Simulation summary

monoclinic KLuW2O8
functional: r2SCAN+rVV10
remark: the highest of several in any direction
longitudinal optical phonon frequency at the Γ point: 948 1/cm

chromium chloride (CrCl2) (Pnnm, orthorhombic)
functional: PBE
volume: 26 Å³/atom
measured: volume 22.88 Å³/atom (diffraction)

natrotantite (Na2Ta4O11), structure from r2SCAN relaxation
functional: LC-ωPBE
calculated energy gap: 10.5 eV
measured: band gap 4.3 eV (powder)

CsSc(SeO3)2 (Pnma, orthorhombic)
functional: optB86b-vdW
volume: 17 Å³/atom
measured: volume 17.12 Å³/atom (298 K, diffraction)